First-principles data

Compound, Symmetry, Case, Method, Remark, Volume per atom [Å3/atom], lab value
tetragonal MgFeGa intermetallic, I4mm, -, GGA-PBEsol, not the ground state, 14.3, -
tetragonal sodium barium platinum oxide (Na2BaPtO4), I-4m2, -, MACE-MPA-0 (machine-learned potential), -, 16.2, -
half-Heusler ScRhTe, -, +0.75% (001) biaxial strain, PET-MAD-S 1.6+D3(BJ) (machine-learned potential), -, 20.5, -
Ti4PAsBiSb, P2/m, -, GGA-PBEsol, -, 18.6, -
tetragonal V2MoAl intermetallic, P4_2/mmc, -, r²SCAN, -, 14.2, -
monoclinic ordered Ba0.5Ca0.5AuAs, C2/m, -, GGA-PBEsol, -, 23.9, -
HfIn2, P4/mmm, -, HSE, -, 23.6, -
monoclinic SbO2, C2/m, -, HSE06+D3(BJ), -, 14.1, SbO2 (Pna21): volume = 12.90 Å³/atom (diffraction)